First-principles data

Crystal & Symmetry & Case & Method & Remark & Result & lab value \\
\hline
calcite-type indium borate & - & neutral O vacancy, 40-atom cell, from the pure elements & r²SCAN & - & formation energy 5.91 eV & - \\
Ru$_2$Co$_3$Si$_5$ & P4/mmm, no. 123 & - & r²SCAN & - & electronic DOS in a window of about ±0.2 eV centered on the Fermi energy 0.437 states/eV per atom & - \\
Al$_3$GaSbAs$_3$ & R3m, no. 160 & - & GGA-PBE & - & hole effective mass m$_h$* harmonically averaged over directions 0.149 m_0; mixing enthalpy with respect to P$\bar{4}$3m Al$_4$SbAs$_3$ and P$\bar{4}$3m Ga$_4$SbAs$_3$ 1.971 meV/atom & - \\
antiperovskite Sc$_3$SnC & - & - & GGA-PBE & - & lattice parameter a 4.535 Å; mass density 4.729 g cm⁻³; average distance from each atom to its closest neighbor 2.455 Å; average bond length from Sn to its 12 closest atoms 3.207 Å & a = 4.516 Å (cubic antiperovskite) \\
Ga$_4$TeSe$_3$ & Cm, no. 8 & sheet, 1 layer & PBE0@PBE & - & calculated direct band gap 3.133 eV & - \\
CsInI2 & P-3m1, #164 & - & r²SCAN & - & electron band mass 0.42 m_0 & - \\
Pd (palladium) & - & (001) surface plane, 21.3 Å film & GGA-PBEsol & - & electronic DOS in a window of about ±0.2 eV centered on the Fermi energy 2.175 states/eV per atom & - \\
Ga2Al2Se3S3 & Cm & - & rev-vdW-DF2 & - & electron band mass 0.18 m_0 & - \\
Sc2Al3Ga & R-3m & - & r²SCAN & - & electronic DOS in a window of about ±0.4 eV centered on the Fermi energy 0.481 states/eV per atom; mixing enthalpy with respect to Fd$\bar{3}$m ScAl$_2$ and Fd$\bar{3}$m ScGa$_2$ -17.38 meV/atom & - \\
BaSrZr$_2$O$_6$ & I4mm, no. 107 & - & GGA-PBE & - & mean high-frequency relative permittivity 4.700; zero-frequency electronic refractive index (directional average) 2.168; signed birefringence (n$_ε$ − n$_ω$) -0.005 & - \\
YScInN$_3$ & P3m1, no. 156 & - & HSE03 & - & calculated widest gap in the density of states around E$_F$ 1.816 eV; calculated HOMO-LUMO energy gap ΔE$_{HL}$ 1.816 eV & - \\
Y2HfZrO7 & Imma & - & PW91 & doubtful: it includes the strain energy of another functional's geometry & ΔE$_f$ -3.62 eV/atom & - \\
Hf$_2$ZrS$_4$Te$_2$ & C2/m, no. 12 & sheet, 2 layers & r2SCAN+D3(BJ) & - & cleaving energy 0.30 J/m^2 & - \\
3R-molybdenum diselenide & - & sheet, 3 layers & HSE06@PBE & doubtful & CBM depth below vacuum 3.60 eV & - \\
rutile-type tungsten dioxide & - & - & GGA-PBE & - & V/N 11.2 Å3/atom & WO2 (P21/c): volume = 11.09 Å³/atom (diffraction) \\
MoSeTe & P3m1, no. 156 & - & optB88-vdW & doubtful: it includes the strain energy of another functional's geometry & ΔE$_f$ -0.41 eV/atom & - \\
YSc$_2$AlN$_4$ & Pmmm, no. 47 & - & PET-OMAD-S (machine-learned potential) & - & Θ$_D$ (elastic) 778.5 K & - \\
Mo4S3Te5 & Pm & Br substituting for S (site 1 of 3), 1 in 6 & DFT-LDA & - & calculated widest gap in the density of states around E$_F$ 0.359 eV; calculated HOMO-LUMO energy gap ΔE$_{HL}$ 0.000 eV & - \\
NaAgO & F-43m & (110) surface, 5.9 Å film & MACE-MPA-0 (machine-learned potential) & - & surface energy σ 0.33 J/m^2 & - \\
WMo$_2$S$_6$ & Cm, no. 8 & sheet, 2 layers & HSE06@PBE & - & calculated E$_{gap}$ 1.82 eV & - \\
SnGeO4 & C2 & - & SevenNet-0 (machine-learned potential) & - & V/N 20.8 Å3/atom & - \\
Li$_2$SbNbO$_6$ & R$\bar{3}$, no. 148 & - & GGA-PBEsol & - & ΔE$_f$ -2.17 eV/atom & - \\
Mo$_4$SSe$_4$Te$_3$ & P3m1, no. 156 & - & optB88-vdW & - & calculated HOMO-LUMO energy gap ΔE$_{HL}$ 0.016 eV & - \\
PbSn4Te5 & I4/mmm & - & GGA-PBE & - & V/N 33.3 Å3/atom & - \\